Computed values

r²SCAN run on La₂ScInO₆ in P2₁/c, No. 14 (remark: doubtful: it includes the strain energy of another functional's geometry) finished: ΔH_mix relative to LaInO₃ (Pnma) and LaScO₃ (Pnma) = -1.086 meV atom⁻¹
GGA-PBE run on (100) Na₄PdPtAs₄ surface in C2/m, No. 12, 20.4 Å film finished: electronic density of states near the Fermi level (within about 0.2 eV) = 0.150 states/eV per atom
HSE06@PBE run on (110) ZrSiO₄ surface in I4₁/amd, No. 141, 4.7 Å film finished: ionization potential = 9.00 eV
HSE06 run on zinc blende GaSb in F4̄3m, No. 216 finished: calculated largest energy gap near the Fermi level = 0.848 eV, calculated energy of the lowest unoccupied state relative to the highest occupied state = 0.848 eV; vs experiment: band gap = 0.72 eV (zinc blende, 300 K, optical absorption)
r²SCAN run on (100) Ti₂IrNiSi₂ surface in Pmn2₁, No. 31, 5.6 Å film finished: specific surface energy = 2.65 J/m^2
MACE-MPA-0 (machine-learned potential) run on Al3BNP3 in Amm2 finished: Voigt–Reuss–Hill shear modulus = 48.19 GPa, VRH Young's modulus = 124.7 GPa, maximum zone-centre phonon frequency ω_max of the modelled cell = 527.0 1/cm, Poisson's ratio (Hill) = 0.293, Vickers hardness predicted by an empirical model = 7.277 GPa, longitudinal sound speed in the polycrystalline material = 7.860 km s⁻¹
GGA-PBEsol run on (010) GaAlS₃ surface in Cm, No. 8, 7.2 Å film finished: mean nearest-neighbour distance = 2.267 angstrom, geometric slab thickness excluding atomic radii = 6.438 angstrom, shortest interatomic distance = 2.197 angstrom
rev-vdW-DF2 run on NbMoSSe3 in P3m1, neutral Mo-on-Nb antisite, 24-atom cell (remark: doubtful) finished: electronic density of states near the Fermi level (within about 0.4 eV) = 0.325 states/eV per atom
GGA-PBE run on ordered ZnS₀.₂₅Se₀.₂₅Te₀.₅ in Cm, No. 8 finished: calculated band-gap energy = 0.93 eV
r²SCAN+D3(BJ) run on ordered CdTe₀.₅S₀.₅ in P4̄m2, No. 115 finished: electron effective mass m* = 0.11 m₀
GGA-PBEsol run on PtNiGe₂ in P2₁/m, No. 11 finished: unit-cell parameter a = 5.454 angstrom, cell parameter along the b axis = 3.596 angstrom, unit-cell parameter c = 5.994 angstrom, D_calc = 11.27 g cm⁻³, mean nearest-neighbour distance = 2.390 angstrom, conventional unit-cell parameter β = 90.10 °
PW91 run on rock-salt InN in Fm-3m, (001) surface, 13.9 Å film (remark: doubtful: it includes the strain energy of another functional's geometry) finished: specific surface energy = 0.69 J/m^2
PBE+D3(BJ) run on ordered In₀.₅Al₀.₁₂₅Ga₀.₃₇₅S₀.₂₅Se₀.₇₅ in P3m1, No. 156 (remark: doubtful: the cell and its end members may not have kept one structure) finished: ΔH_mix relative to In₂Ga₂SSe₃ (P3m1) and In₂Al₂SSe₃ (P3m1) = -4.388 meV atom⁻¹
GGA-PBEsol run on Cd3HgZnTe5 in Cm, In substituting for Cd (site 3 of 3), 1 in 9 finished: unit-cell parameter a = 15.07 angstrom, cell parameter along the b axis = 4.544 angstrom, unit-cell parameter c = 11.14 angstrom, mean distance between the dopant and its 4 nearest neighbours = 2.854 angstrom, ΔV_atom/V_atom = 1.234 %
BLYP run on CrN in I4/mmm, No. 139, neutral V_{Cr} center, 32-atom cell, Cr-rich (remark: doubtful: it includes the strain energy of another functional's geometry) finished: E_f = 0.20 eV
GGA-PBEsol run on TiSiO₄ in F4̄3m, No. 216, Sb_{Si} center, 1 in 4 finished: mean distance between the dopant and its 4 nearest neighbours = 1.972 angstrom, ΔV_atom/V_atom = -2.599 %
LDA run on FeCo₂, slab model of the (0001) surface, about 12 Å thick ({111} on the underlying cubic axes) finished: magnetization M = 1.72 μB per atom
GGA-PBE run on LaYAl₂O₆ in R32, No. 155 finished: calculated band-gap energy = 4.59 eV
r²SCAN+D3(BJ) run on ordered BeBr₁.₅Cl₀.₅ in Cm, No. 8 finished: cell volume per atom = 25.4 Å³ per atom
r²SCAN+rVV10 run on CrO3 in Ama2, F substituting for O (site 3 of 3), 1 in 24 (remark: doubtful) finished: ΔE_sub = -0.25 eV
r²SCAN+rVV10 run on 1T-TiSe₂, ultrathin sheet, 3 layers finished: electron work function = 5.51 eV
PET-OMAD-S (machine-learned potential) run on WGeSi in I4mm, No. 107 finished: Voigt–Reuss–Hill shear modulus = 152.8 GPa, VRH Young's modulus = 365.1 GPa, C11 = 362.7 GPa, C12 = 119.4 GPa, C13 = 96.08 GPa, C33 = 451.8 GPa
GGA-PBE run on (100) ordered Sn₀.₂₅Si₀.₇₅ surface in Pmma, No. 51, 7.9 Å film, hydrogen-capped finished: electron affinity (EA) = 3.71 eV
r²SCAN run on SnCSi₆ in P4̄2m, No. 111 finished: electronic density of states near the Fermi level (within about 0.4 eV) = 0.134 states/eV per atom
PET-OMAD-S (machine-learned potential) run on SnPbGe2 in P3m1, (11-20) surface, 4.5 Å film finished: specific surface energy = 0.61 J/m^2
PBE+D3(BJ) run on Al₅InP₅As in R3, No. 146 (remark: doubtful: it includes the strain energy of another functional's geometry) finished: ΔE_f = -0.48 eV atom⁻¹
r²SCAN run on BN in P6̄m2, No. 187, ultrathin sheet, 1 layer finished: calculated band-gap energy = 5.25 eV; vs experiment: BN (P-6m2): optical gap = 5.83 eV (film, 1 layer, UV-vis absorption)
LDA run on MoSeTe in P6₃mc, No. 186, ultrathin sheet, 2 layers (remark: doubtful) finished: ionization potential = 4.47 eV
GGA-PBE run on (010) CoNiGeSi surface in Pmc2₁, No. 26, 17.2 Å film finished: electron work function = 4.45 eV
PET-OMat-S (machine-learned potential) run on ordered InP₀.₅Sb₀.₅ in R3m, No. 160 (remark: without LO-TO splitting) finished: maximum zone-center phonon frequency (no LO-TO splitting) = 277 1/cm
GGA-PBE run on Al6C3SeS2 in P31m, (10-10) surface, 10.4 Å film (remark: doubtful: it includes the strain energy of another functional's geometry) finished: specific surface energy = 1.12 J/m^2
GGA-PBE run on Sc2InN3 in P-3m1, Zn substituting for In, 1 in 6 finished: calculated largest energy gap near the Fermi level = 0.578 eV, calculated energy of the lowest unoccupied state relative to the highest occupied state = 0.000 eV